PBE+D3 run on monoclinic BiSb3Se4Te2 [Pm, no. 6], ε_biax = +3% in the (001) plane (remark: doubtful: the gap is so narrow that the bands may be inverted) finished: conduction-band effective mass = 0.12 mₑ
GW (G0W0 from PBE) run on antifluorite magnesium methanide finished: theoretical band gap = 1.32 eV
DFT (LDA) run on trigonal InAl3B2N6 [P3m1, no. 156] finished: theoretical minimum direct band gap = 1.076 eV
HSEsol run on As2Sb2S3Te3, two-dimensional (2D) nanosheet (remark: doubtful) finished: EA = 4.53 eV
DFT (PBEsol) run on rhombohedral InYN2 [R3m, no. 160] (remark: without LO-TO splitting) finished: highest-frequency Γ mode without LO–TO splitting = 559 cm-1
revPBE run on RuFeNiAl [F-43m], +1.6% uniaxial strain along [111] finished: theoretical band gap = 0.00 eV
DFT (r2SCAN) run on monoclinic Cd2Zn2Se3Te [Pm, no. 6] finished: theoretical minimum direct band gap = 1.311 eV
DFT (PBE) run on NaLaHf2O6 [Amm2] finished: E_f = -3.28 eV atom⁻¹
DFT (r2SCAN) run on rhombohedral NaAu4Sb2 [R-3m, no. 166], in the unit cell of NaPt4Sb2 (remark: doubtful) finished: density of states within about 0.2 eV of the Fermi energy = 0.260 states/eV per atom
DFT (PBE) run on GeSiN2O [Cm] finished: longest Ge–neighbour distance in the first coordination sphere = 1.861 Å
DFT (PBE) run on orthorhombic ZrTiSi2 [Pmn21, no. 31], +3% uniaxial deformation along [100] finished: average volume per atom = 16.6 Å^3/atom
PW91 run on tetragonal In2O2Te [I4/mmm, no. 139], in the unit cell of Bi2O2Te finished: theoretical band gap = 0.00 eV
PET-OMAD-S (machine-learned potential) run on Ru5Rh [Pmm2], +4.5% uniaxial strain along [100] finished: average volume per atom = 13.6 Å^3/atom
optB88-vdW run on Lu [P63/mmc] finished: theoretical band gap = 0.00 eV; vs measured: band gap = 0 eV (a metal, no gap)
rev-vdW-DF2 run on tetragonal ZnFeSe2 [P-4m2, no. 115], +1% uniaxial deformation along [001] finished: magnetic moment per atom = 0.00 μB/atom
DFT (PBEsol) run on InGaTe2, two-dimensional (2D) nanosheet (remark: doubtful) finished: conduction-band effective mass = 0.12 mₑ
DFT (PBEsol) run on HfTiO4 [C2/m] finished: minimum first-shell distance around Ti = 1.747 Å, longest Ti–neighbour distance in the first coordination sphere = 2.014 Å
DFT (PBE) run on Co4Ge7Si [C2] finished: average volume per atom = 14.4 Å^3/atom
DFT (PBEsol) run on orthorhombic GeSiO4 [Cmmm, no. 65], +1.6% uniaxial deformation along [100] finished: conduction-band effective mass = 0.34 mₑ
DFT (PBEsol) run on NaSnP [P63mc] finished: G_Hill = 20.66 GPa, modulus of elasticity (Hill average) = 51.51 GPa, second-order elastic constant C11 = 83.54 GPa, second-order elastic constant C12 = 20.45 GPa, second-order elastic constant C13 = 16.42 GPa
PET-OMat-S (machine-learned potential) run on trigonal rhenium ditelluride (ReTe2) [P-3m1, no. 164] (remark: doubtful: it includes the strain energy of another functional's geometry) finished: E_f = 0.28 eV atom⁻¹
DFT (PBEsol) run on orthorhombic MgZn2O3 [Cmc21, no. 36] finished: longest Zn–neighbour distance in the first coordination sphere = 1.986 Å
PW91 run on trigonal Sn3ZnS4 [P3m1, no. 156] (remark: doubtful: it relaxed to a cell whose proportions differ from the given one's by over 8%) finished: conduction-band effective mass = 0.77 mₑ
DFT (PBE) run on triclinic copper(II) metavanadate (CuV2O6) [P-1, no. 2] finished: largest local magnetic moment (spin contribution) = 0.673 μ_B; vs measured: ordered moment = 0.7 μB (triclinic, for Cu, 0 K, powder neutron diffraction with NMR extrapolation)
revPBE run on cubic Nb3ZrN4 [Pm-3m, no. 221] (remark: doubtful: it includes the strain energy of another functional's geometry) finished: E_f = -1.03 eV atom⁻¹
optB88-vdW run on HfZr3Si4 [Pmmn] finished: theoretical band gap = 0.00 eV
DFT (PBE) run on rhombohedral SnSi4C5 [R3m, no. 160], +0.8% uniaxial deformation along [0001] finished: average transverse strain = -0.082 %
Buckingham (force field) run on rutile titania, +2% uniaxial deformation along [001] finished: average volume per atom = 10.2 Å^3/atom; vs measured: unstrained TiO2 (P42/mnm): volume = 10.40 Å³/atom (diffraction)
PW91 run on orthorhombic LiCaAlAs2 [Pmmm, no. 47] finished: density of states within about 0.2 eV of the Fermi energy = 0.458 states/eV per atom
PBE+D3 run on CsRbH2 [R-3m] finished: G_Hill = 7.61 GPa, modulus of elasticity (Hill average) = 18.06 GPa, second-order elastic constant C11 = 19.16 GPa, second-order elastic constant C12 = 4.46 GPa, second-order elastic constant C13 = 5.21 GPa
PET-MAD-S 1.6 (machine-learned potential) run on polar orthorhombic zirconium oxide, +1.5% uniaxial deformation along [010] finished: average volume per atom = 11.4 Å^3/atom; vs measured: unstrained ZrO2 (Pca21): volume = 11.28 Å³/atom (diffraction)
PET-MAD-S 1.6 (machine-learned potential) run on orthorhombic SnPb2C3 [Imm2, no. 44] (remark: without LO-TO splitting) finished: highest-frequency Γ mode without LO–TO splitting = 585 cm-1